DFT-r2SCAN run on Ag₂VO₃F (P2₁/c, monoclinic) finished: mean atomic volume = 13.0 Å³ per atom; vs expt.: volume 13.13 Å³/atom (153 K, diffraction)